Simulation summary

At the r2SCAN meta-GGA level, TiZr₃Pb₄O₁₂ [I4mm, tetragonal] shows a V/N of 14.2 Å³ per atom.
At the r2SCAN meta-GGA level, IrU₂ [C2/m, monoclinic] shows a calculated E_gap of 0.00 eV.
At the HSE06 hybrid DFT level, cubic pyrochlore Sc₂Ge₂O₇ shows a calculated E_gap of 5.61 eV.
According to a search for surface states (r²SCAN+rVV10), CdSiN2 [Pna21] has a calculated extent of unoccupied surface states into the band gap of 0.16 eV, a calculated energy by which filled surface states extend into the bandgap of 0.31 eV and a calculated energy range of the band gap covered by surface states of 0.47 eV.
According to r²SCAN+rVV10, pyrite-type MgSe2 [Pa-3] has a mass density of 4.53 g/cc, an energy relative to competing phases of -22 meV atom⁻¹ and an energy of cohesion of 3.41 eV/atom.
According to r2SCAN meta-GGA, the Pd₄Sr₃Sb₄ (100) surface [Immm, orthorhombic] has a surface energy σ of 0.64 J m⁻².
At the the study of adsorption in HSE06 (starting from r²SCAN's structures) level, the Zr₃N (112̄3) surface [R3̄c, rhombohedral] shows a hydrogen adsorption energy calculated with the HSE06 hybrid functional of -1.60 eV.
According to r2SCAN meta-GGA, CaCu2Si [Pnma] has a magnetic moment per atom of 0.00 μB per atom.
At the r²SCAN+rVV10 level, ZnBa₃ON₂ [P4/mmm, tetragonal] shows a mass density of 5.67 g/cc, an energy relative to competing phases of 9 meV atom⁻¹ and an energy of cohesion of 4.23 eV/atom.
According to the study of doping limits (r²SCAN+rVV10, against HSE06's band edges), ordered Cd₀.₅Zn₀.₅Te [P4̄m2, tetragonal] has an E_pin(p-type) − E_VBM of -0.44 eV and a CBM energy minus n-type Fermi-level pinning energy of 0.09 eV.
At the r²SCAN+rVV10 level, HfSiTe [P4/nmm, tetragonal] shows a magnetic moment per atom of 0.00 μB per atom.
According to r²SCAN+rVV10, the spinel MgEr₂Se₄ (310) surface has a surface energy σ of 0.81 J m⁻².
According to r²SCAN+rVV10, Cs₅P₂I₂ [Cmce, orthorhombic] has a V/N of 43.9 Å³ per atom.
At the the study of a defect (r²SCAN, against HSE06's band edges) level, cobalt in an interstitial position in Cd₂Si₂As₃P [C2, monoclinic] shows an energy of formation of the defect with the Fermi energy at the gap centre, in the growth limit that favours it of 2.45 eV and a formation energy of the interstitial with the Fermi level at midgap, referenced to the pure element of 1.64 eV.
At the HSE06, as a correction to r²SCAN level, the Al₂CaO₄ (101̄) surface [P2₁, monoclinic] (against: SiC) shows a HSE06-calculated ionization energy (IE) of 8.52 eV and a depth of the HSE06 conduction band minimum below the vacuum level of 2.51 eV.
At the r2SCAN meta-GGA level, ordered Sn₀.₅Ge₀.₅O₂ [P2₁/c, monoclinic] shows an electronic contribution to the dielectric constant from r2SCAN of 4.13.
According to r2SCAN meta-GGA, PtOsNb₆ [Pm3̄, cubic] has a ΔEf of -0.40 eV/atom.
At the r²SCAN+U level, V₃KSi₂O₉ [P6₃/mmc, hexagonal] shows a ΔEf of -2.75 eV/atom.
According to r2SCAN meta-GGA, the (221) surface of BaHg [Pm-3m] has an E_vac − EF of 2.42 eV.
At the r2SCAN meta-GGA level, Cd₂Hg₂MgTe₅ [I4̄m2, tetragonal] shows a shear modulus of 14 GPa and an elastic modulus (E) of 37 GPa.
According to r²SCAN+rVV10, AgAl3As2Se2 [P-4m2] has a B0 of 69 GPa.
According to G0W0 with spin-orbit coupling, In₃AgP₂Te₂ [P4̄m2, tetragonal] has a calculated E_gap of 0.60 eV.
At the r²SCAN+rVV10 level, In₅P₃Te₃ [Pc, monoclinic] shows a magnetic moment per atom of 0.00 μB per atom.
At the r2SCAN meta-GGA level, carbon in an interstitial position in PbO₂ [Pnma, orthorhombic] shows an E_bind (single C interstitial) of 2.92 eV, a relaxation volume of one C interstitial of 41.6 Å³ and a total magnetic moment of the cell with one extra C atom relative to the pristine cell of 0.00 μ_B.
According to r²SCAN+rVV10, the IrNb₃ (211) surface [Pm3̄n, cubic] has a surface energy σ of 3.13 J m⁻².
At the G₀W₀@r²SCAN (with r²SCAN's spin-orbit coupling added) level, Ga₂Sr₃O₆ [I4/mmm, tetragonal] shows a smallest direct bandgap in single-shot GW (G₀W₀) with spin–orbit effects of 4.19 eV and a calculated difference between the direct and fundamental band gaps (G0W0+SOC) of 0.72 eV.
At the r2SCAN meta-GGA level, the V₂TiB₄ (112) surface [Immm, orthorhombic] shows a surface energy σ of 3.33 J m⁻².
At the r2SCAN meta-GGA level, La4Mg3In [Im-3m] shows a V/N of 31.3 Å³ per atom.
According to r²SCAN+U, double perovskite MoMgBa₂O₆ has a V/N of 13.3 Å³ per atom.
At the a Pourbaix diagram (r²SCAN, with tabulated energies of ions and oxides) level, Sc7Mo12TcO48 [P1] (pH: 7) shows a Pourbaix decomposition energy at pH 7 and 1.23 V of 0.07 eV/atom, an atomic fraction lost to dissolution or gas evolution at pH 7 and 1.23 V (excluding O and H) of 65 % and a volume ratio of oxygen-containing solid products to the parent phase at pH 7 and 1.23 V of 0.2.
According to HSE06 hybrid DFT, MgAg₂GeO₄ [I4̄, tetragonal] has a calculated min. direct gap of 2.21 eV, a calculated band-gap energy (incl. SOC) of 1.95 eV, a mass density of 5.63 g/cc and an energy relative to competing phases of 20 meV atom⁻¹.
According to the study of doping limits (r²SCAN, against HSE06's band edges), HgCuSeCl [Pbam, orthorhombic] has an E_pin(p-type) − E_VBM of 0.08 eV.